Computed values

HfZrCoNi (Amm2) | DFT (r2SCAN) | volume 16.0 Å³ per atom
CaIrO3-type MgGeO3 | SCAN | theoretical band gap 3.61 eV [lab value: MgGeO3 (Pbca): optical gap 5.68 eV (polycrystal, 295 K, diffuse reflectance)]
monoclinic Sn4Pb2S4TeSe (Cm), superlattice with a 1 + 1 repeat | DFT (PBEsol) | mean electron mass 0.25 electron masses
SnGeO4 (P-421m), 2 + 2 superlattice | DFT (r2SCAN) | volume 10.7 Å³ per atom
hexagonal zirconium iron selenide (Zr6FeSe2) (P-62m) | hybrid DFT (HSE06) | theoretical band gap 0.00 eV
L12 Pt3Ti | PET-OMAD-S (machine-learned potential) | volume 14.8 Å³ per atom [lab value: volume 14.80 Å³/atom (diffraction)]
monoclinic Y2SrSe2S2 (P2), superlattice with a 2 + 2 repeat | hybrid DFT (HSE06) | energy of formation -2.26 eV per atom
Sc8FeRuCo2 (P422), 1 + 1 superlattice | hybrid DFT (HSE06) | volume 18.8 Å³ per atom
Mg2NiAl (P63/mmc) | EAM (force field) | bulk modulus 67 GPa
trigonal ordered Mo0.5W0.5O3 (P3), superlattice with a 1 + 1 repeat | hybrid DFT (HSE06) | volume 12.2 Å³ per atom
hexagonal intermetallic Cu5In (P-62m) | DFT (PBEsol) | density of states within about 0.4 eV of the Fermi level 0.296 states/eV per atom
BeGa2Te4 (I-4) | DFT (PBEsol) | hole mass (harmonic mean over directions) 0.218 m_e
orthorhombic AuCsSeS (Pmc21), superlattice with a 2 + 2 repeat | hybrid DFT (HSE06) | volume 31.7 Å³ per atom
D022 Al3Nb (I4/mmm) | hybrid DFT (HSE06) | density of states within about 0.4 eV of the Fermi level 0.113 states/eV per atom
AgCuGa2Se2Te2 (C2) | DFT (PBEsol) | volume 25.5 Å³ per atom
hexagonal titanium aluminum oxide (Ti2AlO) (P63/mmc) | hybrid DFT (HSE06) | theoretical band gap 0.00 eV
orthorhombic intermetallic LaYNi2Au (Amm2), superlattice with a 3 + 3 repeat | PET-OMat-S (machine-learned potential) | energy of formation -0.58 eV per atom
tetragonal intermetallic TaPd (P4/nmm) | revTPSS (remark: doubtful: it includes the strain energy of another functional's geometry) | energy of formation -0.35 eV per atom
VSe2H, sheet, two layers, parallel, Se over Se | HISS | electron affinity 4.06 eV
tetragonal intermetallic CrNi3 (P4/mmm) | GAM | density of states within about 0.4 eV of the Fermi level 1.675 states/eV per atom
AgFeCl3I (P1) | DFT (r2SCAN) | mean electron mass 2.19 electron masses
monoclinic PdNiMgSrSi2 (P2/m), superlattice with a 1 + 1 repeat | hybrid DFT (HSE06) | theoretical band gap 0.00 eV
tetragonal CdMgTeSe (P4/mmm), superlattice with a 1 + 1 repeat | PET-OMAD-S (machine-learned potential) | volume 24.0 Å³ per atom
trigonal molybdenum manganese indium carbide (Mo3MnIn2C2) (P3m1) | DFT (r2SCAN) | net moment 0.26 μB per atom
Zn2In2As2SeS (Pm), 2 + 2 superlattice | evGW@r2SCAN | theoretical band gap 1.02 eV
tetragonal SnZn2GeAs4 (I-4), superlattice with a 1 + 1 repeat | DFT (PBEsol) (remark: doubtful: a label or description may not fit the structure that was computed) | volume 23.7 Å³ per atom
rhombohedral intermetallic FeCoPt6 (R-3m), superlattice with a 2 + 2 repeat | DFT (PBEsol) | density 18.83 g/cm³ | mean distance to the nearest neighbour 2.712 Å | lattice constant a 5.434 Å | lattice constant c 26.60 Å | mean distance from Fe to its 12 nearest neighbours 2.717 Å | mean distance from Co to its 12 nearest neighbours 2.716 Å
InSb2Te4, nanosheet, two monolayers in the same orientation, tellurium above antimony | DFT-LDA | work function 4.61 eV
tetragonal intermetallic TiNbAl2 (P4/mmm), superlattice with a 2 + 2 repeat | hybrid DFT (HSE06) | density of states within about 0.4 eV of the Fermi level 0.468 states/eV per atom | Young's modulus (Hill average) 201.1 GPa | elastic constant C11 303.0 GPa | elastic constant C12 40.51 GPa | elastic constant C13 87.67 GPa | elastic constant C33 216.1 GPa
montroydite (HgO) (Pnma) | HSE06+D3(BJ) | theoretical band gap 2.24 eV [lab value: band gap 1.9 eV (montroydite)]
tetragonal VNbLaSi2C (P4/mmm), superlattice with a 2 + 2 repeat | DFT (PBEsol) | energy of formation -0.64 eV per atom
tetragonal lithium mercury indium sulfide (LiHg2InS4) (I-4) | DFT-LDA (remark: doubtful: it includes the strain energy of another functional's geometry) | energy of formation -0.63 eV per atom